Calculated properties

- Mn4Pd7Ge6 (Im-3m): DFT (PBE) ΔH_f -0.27 eV atom⁻¹
- PdPt2 (P63/mmc): DFT (PBEsol) ΔH_f 0.15 eV atom⁻¹
- Zn6GaBi (R-3m), at the lattice parameters of Cd6GaBi: DFT (PBE) theoretical E_g 0.00 eV
- WSSe, sheet, +2% uniaxial strain along a shortest lattice vector: DFT (r2SCAN) in-plane transverse strain -0.454 %
- NbSi4CGe4 (R3m): rev-vdW-DF2 DOS near E_F (about ±0.2 eV) 0.385 states/eV per atom
- Ga5PAs4 (R3m): DFT (PBEsol) a-axis length 3.971 angstrom, c 48.62 angstrom, calculated density 5.096 g cm⁻³, average distance from each atom to its closest neighbor 2.419 angstrom
- Fe3Co3Pt2 (Pmmm), +1.5% strain applied along the [100] axis: DFT (LDA) DOS near E_F (about ±0.2 eV) 1.243 states/eV per atom, spin polarization near the Fermi level -24.50 %, largest on-site spin moment 2.535 μB
- SrZnOsO4 (I4mm), under 3 GPa pressure: PET-OMat-S (machine-learned potential) atomic volume 13.1 Å3/atom
- RbAsF6 (R-3), under 3 GPa pressure: DFT (PBE) a-axis length 5.333 angstrom, calculated density 3.794 g cm⁻³, average distance from each atom to its closest neighbor 1.924 angstrom, minimum first-shell distance around F 1.769 angstrom, distance from fluorine to the furthest atom in its first coordination sphere 1.769 angstrom, volume strain ε_V -16.59 %
- cubic K2SnBr6 (Fm-3m): DFT (r2SCAN) atomic volume 33.4 Å3/atom
- Hg2STe (P3m1): DFT (PBEsol) (remark: doubtful) elastic stiffness c44 10.64 GPa, ν (Hill average) 0.376, speed of sound (longitudinal, polycrystalline) 2.885 km/s, v_t (polycrystal) 1.286 km/s, Debye temperature from elastic constants 139.1 K
- SnGeSi14 (P-4m2): PET-OMat-S (machine-learned potential) K_0 80 GPa
- EuPd2Ge2 (P4/nmm): revPBE theoretical E_g 0.00 eV
- HfZrO4 (P4/nbm), on the lattice of HfTiO4: GLLB-SC electron effective mass m* 0.86 m_0
- Mg2SnSiO6 (R3), +2.25% biaxial strain in (10-10), no Poisson relaxation: MACE-MPA-0+D3(BJ) (machine-learned potential) energy relative to the unstrained structure 11.41 meV atom⁻¹, average in-plane stress (tensile positive) 7.555 GPa
- Mg4STe3 (P-4m2), +1.5% biaxial strain in (001), no Poisson relaxation: PET-OMat-S (machine-learned potential) energy relative to the unstrained structure 3.548 meV atom⁻¹, average in-plane stress (tensile positive) 1.179 GPa
- Cd8SnSiGe2 (I4/mmm): PET-OMat-S (machine-learned potential) atomic volume 24.8 Å3/atom
- MgZnSe2 (P3m1): DFT (PBE) K_0 50 GPa
- Re3Co5 (Pmm2), +1.2% biaxial strain parallel to (010): PET-OMat-S (machine-learned potential) energy relative to the unstrained structure 4.626 meV atom⁻¹, average in-plane stress (tensile positive) 4.776 GPa
- Ba2TiSnO6 (P4/mmm), -2.25% biaxial strain in the (110) plane: PBE0 theoretical E_g 4.04 eV
- trigonal Te (P3121): DFT (PBE) Voigt–Reuss–Hill shear modulus 14.75 GPa, Hill Young's modulus E_H 35.83 GPa, elastic stiffness c11 29.01 GPa, elastic stiffness c12 6.91 GPa, elastic stiffness c13 20.00 GPa; vs observed: shear modulus 15.4 GPa, Young's modulus 41 GPa, C11 32.7 GPa (trigonal, single crystal, constant electric field), C12 8.45 GPa (single crystal), C13 25.7 GPa (trigonal, single crystal, 298 K)
- Na3LiS4 (P3m1), +2% biaxial strain parallel to (0001): PBEsol+D3(BJ) energy relative to the unstrained structure 4.160 meV atom⁻¹, average in-plane stress (tensile positive) 1.607 GPa
- TiCo (P4/mmm), under 9 GPa pressure: DFT (PBEsol) atomic volume 12.1 Å3/atom
- PdAl4 (Ccce): DFT (PBE) atomic volume 17.7 Å3/atom